Computed values

According to HSE06, ordered Cd₀.₅Zn₀.₅S (11-20) [R3m] (t_film = 7.9 Å) has a calculated lowest direct bandgap of 3.143 eV. At the revTPSS level, zinc-blende Si₀.₅Ge₀.₅ (110) (d_slab = 9.9 Å, hydrogen termination) shows a calculated lowest direct bandgap of 1.083 eV. According to LDA+SOC, LaBC (100) [I4mm] (t_film = 8.0 Å) has a calculated lowest direct bandgap of 0.341 eV. At the HSE06@PBE level, a (001) surface slab of common salt (~14 Å thick, outermost Na replaced by Ag) shows a calculated lowest direct bandgap of 4.630 eV. At the HSE06@PBE level, MgCdSSe (11-20) [P3m1] (t_film = 6.3 Å) shows a calculated lowest direct bandgap of 3.094 eV. Experimentally, bulk ZnSnSb2 (chalcopyrite, I-42d) has a band gap of 0.4 eV. According to HSEsol, zinc tin antimonide (110) [I-42d] (t_film = 8.9 Å) has a calculated lowest direct bandgap of 1.130 eV. Experiment gives bulk SiO2 (P42/mnm) an optical gap of 8.75 eV (single crystal, 290 K, optical absorption threshold). According to PBE, silicon(IV) oxide (110) [I-4] (t_film = 6.3 Å) has a calculated lowest direct bandgap of 3.491 eV. Experimentally, bulk Cd0.8Hg0.2Te (alloy, F-43m) has a band gap of 1.05 eV (300 K, optical transmission). At the PBE level, ordered Cd₀.₈Hg₀.₂Te (100) [Imm2] (t_film = 6.9 Å) shows a calculated lowest direct bandgap of 1.427 eV. According to HSE06@PBE, SnSi₅ [P3m1] has a calculated lowest direct bandgap of 1.045 eV. According to HSE06@PBE, MgZnSSe (11-20) [R3m] (t_film = 8.1 Å) has a calculated lowest direct bandgap of 3.530 eV. As measured, InAs (wurtzite, P63mc) has a band gap of 0.48 eV (nanostructure, 10 K, polarized photocurrent spectroscopy). According to PBEsol, the (10-10) surface of wurtzite InAs [P63mc] (7.5 Å film) has a calculated lowest direct bandgap of 0.806 eV. According to HSE06@PBE, a sheet of WMoS2Te2 [Cm] (2 layers) has a calculated lowest direct bandgap of 1.645 eV. At the PBE0@PBE level, a 2D form of ordered GaSe₀.₂₅S₀.₇₅ [Cm] (3 layers thick) shows a calculated lowest direct bandgap of 3.185 eV. According to PBEsol, α-germanium(II) telluride (11-20) (t_film = 8.3 Å) has a calculated lowest direct bandgap of 0.673 eV. In experiments on GaAs (sphalerite, F-43m), the band gap is 1.43 eV (at Γ). According to PBEsol, wurtzite gallium monoarsenide (remark: doubtful: the gap is so narrow that the bands may be crossed or inverted) has a calculated lowest direct bandgap of 0.039 eV. At the r2SCAN+rVV10 level, NiTeSe (11-20) [P3m1] (t_film = 3.7 Å) shows a calculated lowest direct bandgap of 0.723 eV. According to r2SCAN, Li₂TaNbO₆ (11-20) [R-3] (t_film = 10.3 Å) has a calculated lowest direct bandgap of 3.679 eV. At the RPBE level, a (100) surface slab of zirconium(IV) oxide (~8 Å thick, outermost O replaced by Se) shows a calculated lowest direct bandgap of 2.086 eV. According to HSE06@PBE, ordered CsBr₀.₅I₀.₅ (110) [P4/mmm] (t_film = 6.2 Å) has a calculated lowest direct bandgap of 4.612 eV. At the HSE06@PBE level, ordered Sn₀.₅Si₀.₅O₂ (100) [I-4] (t_film = 5.3 Å) shows a calculated lowest direct bandgap of 4.403 eV. According to HSE06@PBE, ordered Sr₀.₂₅Ca₀.₇₅O (010) [C2/m] (t_film = 5.2 Å) has a calculated lowest direct bandgap of 2.779 eV. In the lab, CsI3 (Pnma) shows a band gap of 1.79 eV (single crystal). According to HSE06, CsI3 [Pnma] has a calculated lowest direct bandgap of 2.754 eV. At the HSE06 level, SnPtSSe₃ [Pm] (remark: doubtful: the step to a band edge, which was taken from another method's bands, may not hold here) shows a calculated lowest direct bandgap of 0.626 eV. At the PW91 level, MgZn₂S₂Se (11-20) [P3m1] (t_film = 7.9 Å) shows a calculated lowest direct bandgap of 2.710 eV. Measurements on bulk AlN (wurtzite, P63mc) find a band gap of 6.28 eV (300 K). At the HSE06 level, the (11-20) surface of wurtzite AlN [P63mc] (6.3 Å film) shows a calculated lowest direct bandgap of 3.963 eV. According to vdW-DF-cx, a 2D form of PbCdTe₂ [R3m] (1L) has a calculated lowest direct bandgap of 1.059 eV. According to HSE06@PBE, In2GaAlN4 [P3m1] has a calculated lowest direct bandgap of 1.366 eV. According to r2SCAN, Ga₂Al₂P₃As (010) [Cm] (t_film = 5.9 Å) has a calculated lowest direct bandgap of 0.729 eV. According to HSE06@PBE, thallium gallium ditelluride [I4/mcm] has a calculated lowest direct bandgap of 0.921 eV. At the HSE06@PBE level, CsCl-type caesium auride (110) (t_film = 15.5 Å) shows a calculated lowest direct bandgap of 1.621 eV. Experimentally, PbI2 (P-3m1) has a band gap of 2.3 eV (hexagonal, 300 K, direct). According to HSE06@PBE, 2H-plumbous iodide has a calculated lowest direct bandgap of 2.792 eV. According to vdW-DF-cx, In₂GaAl₂As₅ (11-20) [R3m] (t_film = 8.3 Å) has a calculated lowest direct bandgap of 1.387 eV.